- La6Ni23 [Fm-3m]: r2SCAN meta-GGA formation energy -0.17 eV per atom
- ordered K0.5Na0.5TcO3 [P4/mmm]: r2SCAN meta-GGA formation energy -1.78 eV per atom
- CrInS5Zn2 [Pc]: r2SCAN+rVV10 formation energy -0.91 eV per atom
- AlBMnO5 [P21/c]: r2SCAN+U formation energy -2.58 eV per atom
- NiAu2ZrO4 [P-1]: r2SCAN+U formation energy -1.72 eV per atom
- B5BaNO7 [Pna21]: r2SCAN meta-GGA formation energy -2.54 eV per atom
- Ba3O9Re2 [R-3m]: HSE06 hybrid DFT formation energy -2.26 eV per atom
- Nb2Se5Ta [P21/m]: r2SCAN+rVV10 formation energy -1.01 eV per atom
- Cu2NdO4 [C2/c]: r2SCANh formation energy -1.85 eV per atom
- AgO2Ti [C2/m]: r2SCAN+U formation energy -2.42 eV per atom
- Br8GeSb [P-1]: r2SCAN+rVV10 formation energy -0.57 eV per atom
- Fe3O4 [Cc]: r2SCAN+U formation energy -1.60 eV per atom; vs measured: Fe3O4 (magnetite, α, Fd-3m): formation enthalpy = -1118.4 kJ/mol (298 K)
- O5RhSr3 [Pnnm]: r2SCAN meta-GGA formation energy -2.38 eV per atom
- AlLaO6SrTi [F-43m]: B3LYP formation energy -3.51 eV per atom
- Ba2BeO5Sr2 [C2/m]: r2SCAN meta-GGA formation energy -2.86 eV per atom
- AlCoFe2In3O10 [R3m]: r2SCAN+U formation energy -1.98 eV per atom
- Ag2GaIr [Fm-3m]: r2SCAN meta-GGA formation energy 0.35 eV per atom
- AlO6ScSrTi [R3]: r2SCAN meta-GGA formation energy -3.43 eV per atom
- SrRu2SiBi2 [P-1]: r2SCAN meta-GGA formation energy -0.48 eV per atom
- Al5BiP4 [Cc]: r2SCAN+rVV10 formation energy -0.52 eV per atom
- molybdenum monosulfide (MoS) [C2/m]: r2SCAN+rVV10 formation energy -0.69 eV per atom
- La3PtRh2 [P21/m], spin-restricted: r2SCAN meta-GGA formation energy -0.96 eV per atom
- nickel(II) stannate (NiSnO3) [R-3]: r2SCAN+U formation energy -1.62 eV per atom
- B2P4Si [I-4]: r2SCAN+rVV10 formation energy -0.17 eV per atom
- Bi3Ni3Ti2 [P21/m]: r2SCAN+rVV10 formation energy -0.22 eV per atom
- Bi7Mg12Sb [R-3]: r2SCAN meta-GGA formation energy -0.31 eV per atom
- CrGeTm [Amm2]: r2SCAN meta-GGA formation energy -0.64 eV per atom
- As2Se5Zr [C2/m]: r2SCAN+rVV10 formation energy -0.60 eV per atom
- Mg3O2S [C2/m]: r2SCAN+rVV10 formation energy -2.51 eV per atom
- GaPt [P63/mmc]: r2SCAN meta-GGA formation energy -0.42 eV per atom; vs measured: GaPt (P213): formation enthalpy = -115 kJ/mol (give or take 0.024, by direct synthesis calorimetry)
- Ag2Pd3Se4 [P21/c]: r2SCAN meta-GGA formation energy -0.32 eV per atom
- AsCdGaO [P-1]: r2SCAN+rVV10 formation energy -0.94 eV per atom